Computed values

TaTiN2 (No. 174) was studied in PBEsol, where its volume per atom equals 10.7 A^3/atom. Experimentally, NaNbO3 (Pm-3m) has an optical gap of 3.29 eV (cubic, powder, polymerised gel synthesis, UV-visible absorption). cubic NaNbO3 was studied in GW (G0W0@PBE), where its calculated band-gap energy equals 2.60 eV. In experiments on TiO2 (anatase, I41/amd), the smallest direct gap is 3.98 eV (experiment quoted from earlier work). TiO2(B) was studied in GW (G0W0@PBE), where its calculated lowest direct band-gap energy E_dir equals 4.639 eV. Within r2SCAN, tetragonal Sr2MgWO6 (-1% isotropic strain within the (001) plane) is found to have a volume per atom of 12.2 A^3/atom. Within PBEsol, a nanosheet of AlSb (uniaxially strained in-plane by +1.5%, normal to a shortest lattice vector, remaining dimensions unchanged) is found to have a WF of 4.26 eV. Mg2ZnO3 (No. 164) (uniaxial strain ε = -1.5% along [0001]) was studied in PET-OMat-S (machine-learned potential), where its E_strain equals 1.972 meV/atom and its uniaxial stress (tension positive) equals -4.223 GPa. TiHfCN (No. 123) was studied in PET-OMAD-S (machine-learned potential), where its volume per atom equals 10.7 A^3/atom. MgZnO2 (No. 160) (-1.2% isotropic strain within the (0001) plane) was studied in PBEsol, where its average electron effective mass equals 0.24 m0. Within PBE+U, Zn2MnAs2O9 (I4cm) is found to have a volume per atom of 14.9 A^3/atom. NiV2 (No. 225) was studied in LAK, where its average DOS within approximately ±0.2 eV of the Fermi level equals 1.825 states/eV per atom. Tl4GaAlSb6 (Pm) (on the lattice of In4GaAlSb6) was studied in r2SCAN, where its mean NN distance equals 2.731 Å and its mean Tl-site bond distance (CN = 4) equals 2.838 Å. Within HSEsol, In4As3P (P-43m) is found to have a calculated band-gap energy of 0.79 eV. Within PET-OMat-S (machine-learned potential), ScHfFe4 (No. 216) is found to have a bulk modulus B of 111 GPa. Within PET-MAD-S 1.6 (machine-learned potential), InGaSb2 (No. 156) is found to have a bulk modulus B of 44 GPa. ScN (No. 194) ((0001) biaxial strain, ε∥ = +1.5%, ε⊥ = 0) was studied in GLLB-SC, where its average electron effective mass equals 0.46 m0. CrWB2 (No. 38) (in the NbWB2 lattice) was studied in LDA, where its mean NN distance equals 2.091 Å and its mean Cr-site bond distance (CN = 7) equals 2.350 Å. Within PET-OMat-S (machine-learned potential), K5AgS3 (No. 189) ((0001) biaxial strain, ε∥ = +1.5%, ε⊥ = 0) is found to have an E_strain of 2.468 meV/atom and a mean in-plane normal stress in the tension-positive convention of 0.752 GPa. Within PBEsol, monoclinic HfO2 (P21/c) (-3% uniaxial strain along [001]) is found to have a longest Hf–neighbour distance in the first coordination sphere of 2.191 Å and a mean strain normal to the load axis of 0.557 %. Within PBE, TiBiFe2O6 (No. 146) (under 12 GPa pressure) is found to have a magnetic moment of 0.00 Bohr magnetons per atom. In the lab, RbAu (Pm-3m) shows a volume of 34.64 Å³/atom (diffraction). Within LDA, RbAu (No. 221) is found to have a volume per atom of 28.3 A^3/atom. Ti3NbCo8 (No. 115) was studied in PET-OMat-S (machine-learned potential) (remark: without LO-TO splitting), where its top zone-centre optical mode equals 361 1/cm. Within r2SCAN, C14 Laves phase TiFe2 (-2.4% isotropic strain within the (0001) plane) (remark: doubtful) is found to have a magnetic moment of 0.97 Bohr magnetons per atom. Within HSE06@PBE, Mg2SnGeO6 (No. 146) is found to have a calculated band-gap energy of 4.63 eV. Al3As2Sb (No. 44) was studied in PBEsol (remark: doubtful), where its low-frequency dielectric constant equals 12.4.